DFT results

MnCo6B3 (manganese cobalt boride) [P6_3mc]
functional: DFT (r2SCAN)
shear modulus μ: 93 GPa
Young's modulus of elasticity: 247 GPa

VFe3B4 (vanadium iron boride) [Pmmn]
functional: DFT (r2SCAN)
volume: 8.3 Å3/atom

NdBCTe [Cmce], (100) face
functional: r²SCAN+rVV10
remark: 4f levels left out
ionization potential: 5.69 eV

Rb2GdScO4 (rubidium gadolinium scandium oxide) [Pbcm]
functional: PBEsol, at the ground state's structure
Ce(III) 5d level depth below E_C (est.): 0.34 eV

copper oxyselenite [P2_13]
functional: r²SCAN+U
total magnetic moment per atom: 0.14 Bohr magnetons per atom
lab value: net moment 0.143 μB/atom (at 2 K, by SQUID magnetometry, on a single crystal)

Al12Co16Sr4LiNaSi4 [P4mm]
functional: DFT (r2SCAN)
enthalpy of formation: -0.46 eV atom⁻¹

Cs2MgH4 (cesium magnesium hydride) [I4/mmm]
functional: r²SCAN+rVV10
total magnetic moment per atom: 0.00 Bohr magnetons per atom

Ga16RhSn6SbO40 [P1]
functional: r²SCANh
calculated E_g: 2.33 eV

AgCaAsS3 [P2_13]
functional: DFT (r2SCAN)
total magnetic moment per atom: 0.00 Bohr magnetons per atom

ditungsten boride [I4/mcm], (101) face
functional: DFT (r2SCAN)
surface energy per unit area: 3.50 J m-2

SrV10O15 [Cmce]
functional: r²SCAN+U
compression modulus: 172 GPa

barium hexafluorosilicate [R-3m]
functional: DD-r²SCANH with spin-orbit coupling
calculated E_g: 13.90 eV

SnGeTe2 [Pmc2_1]
functional: r²SCAN+rVV10
shear modulus μ: 16 GPa
Young's modulus of elasticity: 40 GPa

gallium monoxide [Pbca], neutral vacancy on the Ga sublattice
functional: r²SCAN with the RPA's correction
gallium vacancy energy E_vac with the random-phase approximation (RPA) correction: 5.97 eV

HfNi4As2 (hafnium nickel arsenide) [P4_2/mnm], (211) face, NM calculation
functional: DFT (r2SCAN)
surface energy per unit area: 1.46 J m-2

As17H9S19 [P1], neutral vacancy on the As sublattice
functional: r²SCAN+rVV10
M_tot(with vacancy) − M_tot(pristine): 1 Bohr magnetons